DFT results

EAM (force field) run on Fe9CoPtPd (space group Pm), +1.6% uniaxial strain along [001] finished: volume per atom = 11.8 A^3/atom
MACE-MPA-0 (machine-learned potential) run on TaZrCSi (space group R3m, No. 160) finished: volume per atom = 15.0 A^3/atom
PET-OMAD-S (machine-learned potential) run on NbTaN2 (space group P-6m2), -1.5% biaxial strain in the (0001) plane finished: volume per atom = 10.2 A^3/atom
DFT (PBEsol) run on ordered CdS0.6Se0.4 (space group R3m, No. 160) finished: volume per atom = 26.1 A^3/atom
DFT (PBE) run on Ga2InP3 (space group P3m1, No. 156) finished: volume per atom = 22.7 A^3/atom
DFT (PBE) run on Fe4MnB2Si (space group I4/mcm, No. 140) finished: volume per atom = 9.8 A^3/atom
PBE+U run on CsVO2 (space group Cmce) finished: volume per atom = 21.6 A^3/atom
MACE-MPA-0 (machine-learned potential) run on PtNiSi (space group P3m1) finished: volume per atom = 13.8 A^3/atom
DFT (PBE) run on Pd3PtSiGe3 (space group Pm, No. 6) finished: volume per atom = 16.3 A^3/atom
PET-OMat-S (machine-learned potential) run on NiCoGeSi (space group Pmc21, No. 26), under uniaxial strain of -0.75% in the [010] direction finished: volume per atom = 12.7 A^3/atom
SevenNet-0 (machine-learned potential) run on MgSnO2 (space group P3m1) finished: volume per atom = 16.3 A^3/atom
DFT (PBEsol) run on Zr2Hf2CN3 (space group Imm2, No. 44), biaxial ε∥ = +1%, (010) plane finished: volume per atom = 12.0 A^3/atom
BLYP run on ordered Si0.5Ge0.5 (space group P-3m1, No. 164) finished: volume per atom = 23.5 A^3/atom
DFT (PBEsol) run on Al4CuW (space group Cmme, No. 67) finished: volume per atom = 16.2 A^3/atom
PET-OMat-S (machine-learned potential) run on CsRbSnI6 (space group F-43m), -1.5% biaxial strain in the (111) plane finished: volume per atom = 46.8 A^3/atom
DFT (PBE) run on hexagonal-diamond Ge (space group P63/mmc) finished: volume per atom = 23.8 A^3/atom [measured: Ge (Fd-3m): volume = 22.63 Å³/atom (298 K, diffraction)]